DFT results

crystal	space group	theory	result	lab value
TaVGaC	P63mc	r²SCAN	lightness in the CIE L*a*b* color space 74; color coordinate a* -2; CIELAB b* (+ yellow, − blue) -3; chroma (C*_ab) 3	-
Na2AcNpCl8	P2/m	HSE06	calculated minimum direct band gap 3.79 eV	-
Ag2HP3O9	P-1	HSE06	calculated bandgap 3.94 eV	-
C17H10AgF5N4O2	P-1	r2SCAN+rVV10	average Bader charge of Ag 0.66 e; average Bader charge of C 0.41 e; average Bader charge of O -1.25 e; average Bader charge of N -0.72 e; average Bader charge of H 0.11 e; average Bader charge of F -0.67 e	-
La2Cu3Ga5	P-4m2	r²SCAN	optical absorption per unit volume of a small spherical particle in water between 400 and 700 nm 14 μm²/μm³; optical absorption per unit volume of a small spherical particle in water between 700 and 1350 nm 4.6 μm²/μm³	-
β-thallium(I) perrhenate	-	HSE06	calculated bandgap 4.25 eV	-
LaIrPdSn2	P4/nmm	r²SCAN	formation energy from the elements -0.79 eV atom⁻¹	-
Ba2Ni2Ag	Immm	r²SCAN	compression modulus 28 GPa	-
Na2UZr2S6	C2/m	r²SCAN	U-site μ_spin magnitude (incl. SOC) 2.13 Bohr magnetons; Zr-site μ_spin magnitude (incl. SOC) 0.26 Bohr magnetons; total spin moment M_spin with spin–orbit coupling (SOC) 3.57 μB per formula unit	-
Sr2CuAg2	C2/m	r²SCAN	density of states at the Fermi energy 0.48 per eV per atom	-
orthorhombic barium hydride	-	r2SCAN shifted to the HSE06 gap	n_a(589 nm) 2.00; real part of the refractive index for E ∥ b at 589 nm 1.98; RI at 589 nm (along c) 2.02	-
CaPdGa	Pbcm	r²SCAN	V_zz at the Ca nucleus -2.15 ×10²¹ V/m²; EFG asymmetry parameter η at the Ca site 0.57; absolute value of eQV_zz/h at the calcium nucleus 2.12 MHz; highest nuclear quadrupole resonance frequency of calcium 0.439 MHz; V_zz at the Pd nucleus 9.34 ×10²¹ V/m²; EFG asymmetry parameter η at the Pd site 0.23	-
Mg2ZnIn	Pmmm	r²SCAN	density of states at the Fermi energy 0.34 per eV per atom	-
Zn2PtO4	Imma	HSE06	calculated bandgap 2.34 eV	-
KPb2YI8	P2/m	r2SCAN+rVV10	average Bader charge of K 0.82 e; average Bader charge of Pb 1.05 e; average Bader charge of Y 1.98 e; average Bader charge of I -0.61 e	-
GdTbO2S	P3m1	r²SCAN	formation energy from the elements -3.48 eV atom⁻¹	-
Mg6PtAg2	P-3m1	r²SCAN	N_5d(E_F) of Pt in states/(eV·Pt atom) 0.16; N_4d(E_F) of Ag in states/(eV·Ag atom) 0.028	-
K2NpTe3	C2/m	r2SCAN+rVV10	formation energy from the elements -1.27 eV atom⁻¹	-
ZrCuSn2	P4/nmm	r²SCAN	formation energy from the elements -0.33 eV atom⁻¹	-
stannous tungstate	P21/c	r²SCAN	shear modulus of elasticity 29.5 GPa; tensile modulus 75.7 GPa; Poisson's ratio (μ) 0.28; mass density 6.94 g/cm^3; K 55.3 GPa; elastic anisotropy index Aᵁ 0.88	SnWO4 (Pnna): bulk modulus = 73.6 GPa (synchrotron powder XRD in a diamond-anvil cell)
C13H21NO3	P21	r2SCAN+rVV10	formation energy from the elements -0.27 eV atom⁻¹	-
Na6O(PO4)Cl	F-43m	r²SCAN	energy above the convex hull 28 meV per atom; cohesive energy 4.02 eV atom⁻¹; mass density 2.32 g/cm^3	-
K2Al2O(OH)6	Aea2	r2SCAN shifted to the HSE06 gap	n_a(589 nm) 1.51; real part of the refractive index for E ∥ b at 589 nm 1.52; RI at 589 nm (along c) 1.51	-
Fe3O4	P2/m	r2SCAN+U	average Bader charge of Fe 1.74 e; average Bader charge of O -1.31 e	-
Ca4Au5Ge2	P2/m	r²SCAN	V_zz at the Ge nucleus -4.29 ×10²¹ V/m²; EFG asymmetry parameter η at the Ge site 0.56; absolute value of eQV_zz/h at the germanium nucleus 20.3 MHz; highest nuclear quadrupole resonance frequency of germanium 3.30 MHz	-
Hf6PtSn2	P-62m	r²SCAN	calculated E_g (with SOC) 0.00 eV	-
Y6MnSn2S14	P3	r2SCAN shifted to the HSE06 gap	static refractive index n(0) 2.54; electronic contribution to the dielectric constant 6.44; index of refraction n for 589 nm light 2.70; birefringence in the long-wavelength limit 0.071; optical anisotropy Δn (589 nm) 0.093; E_onset (direct absorption, α = 1/μm) 2.52 eV	-
Ca2Pd6P	C2/m	r²SCAN	density of states at the Fermi energy 0.35 per eV per atom	-
CoRh6Ga	C2/m	r²SCAN	ħω_p 2.73 eV; rms electron group velocity at E_F 2.32 ×10⁵ m/s; resistivity–mean free path product (ρλ) 16.9 ×10⁻¹⁶ Ω m²; minimum plasma frequency 2.38 eV; max. plasma freq. 2.96 eV; resistivity–mean free path product along the best axis 15.3 ×10⁻¹⁶ Ω m²	-
AmIBr	Pnma	r2SCAN+rVV10	Am-site μ_spin magnitude (incl. SOC) 6.51 Bohr magnetons; total spin moment M_spin with spin–orbit coupling (SOC) 6.87 μB per formula unit	-
YCo2NiGa4	R-3m	r²SCAN	V_zz at the Ni nucleus -1.15 ×10²¹ V/m²; EFG asymmetry parameter η at the Ni site 0.19; absolute value of eQV_zz/h at the nickel nucleus 4.52 MHz; highest nuclear quadrupole resonance frequency of nickel 2.27 MHz	-
Pt3Cu3Ga2	Pmmm	r²SCAN	smallest copper–copper separation d_min 2.61 Å; first-neighbor distance r(Pt–Cu) 2.63 Å; first-neighbor distance r(Pt–Ga) 2.64 Å	-